Calculated properties

Formula & Space group & System & Functional & Atomic volume [Å³ per atom] & experiment \\
\hline
Rb2MnCl5 & Cmc2_1 & - & r2SCAN+U+rVV10 & 29.8 & - \\
KGeBr3 & Cmc2_1 & - & r2SCAN+rVV10 & 30.1 & - \\
TmO(OH) & P2_1/m & - & optB86b-vdW & 10.4 & - \\
CeAgAl3 & I4mm & - & r2SCAN meta-GGA & 20.6 & - \\
NaRa2Cd2Bi4 & Cmce & - & r2SCAN+rVV10 & 33.6 & - \\
SiAs2O5 & P-42_1m & - & r2SCAN+rVV10 & 16.2 & - \\
Mg2CdZnS4 & Pm & - & HSEsol & 22.1 & - \\
BaAlGeH & P3m1 & - & DFT (PBE) & 21.7 & volume = 21.32 Å³/atom (300 K, diffraction) \\
FeRuAl2 & I4/mmm & - & r2SCAN meta-GGA & 12.8 & - \\
TaNbB2 & Pmc21 & - & DFT (PBE) & 11.4 & - \\
LuScFe4 & F-43m & - & r2SCAN meta-GGA & 15.1 & - \\
LiPd3 & Pm-3m & - & r2SCAN meta-GGA & 14.2 & - \\
ZrV3S8 & P-3m1 & - & DFT-LDA & 16.5 & - \\
CsMnO4 & R3m & non-spin-polarized & r2SCAN meta-GGA & 21.4 & CsMnO4 (Pnma): volume = 19.32 Å³/atom (diffraction) \\
(C2H2NCl3)(Cl2) & P-1 & - & r2SCAN+D4 & 19.5 & - \\
K4CdZnS4 & I222 & - & r2SCAN+rVV10 & 27.0 & - \\
VBr2Cl & C2/m & - & r2SCAN+U+rVV10 & 26.4 & - \\
RbOH·H2O & Cmc2_1 & - & r2SCAN+rVV10 & 11.5 & - \\
CsKAu2S4 & P4/mnc & - & r2SCAN meta-GGA & 27.5 & - \\
monoclinic Y2O3 & C2/m & - & DFT (PBE) & 14.0 & Y2O3 (Ia-3): volume = 14.90 Å³/atom (295 K, diffraction) \\
K2CuP & Cmcm & - & DFT (PBE) & 26.9 & - \\
CsCaBi & P4/nmm & - & r2SCAN meta-GGA & 45.6 & - \\
PbO & Cmc2_1 & - & HSE06+D3 & 18.8 & PbO (P4/nmm): volume = 19.83 Å³/atom (295 K, diffraction) \\
Cd2CoFeO6 & R-3 & - & r2SCAN+U & 10.4 & - \\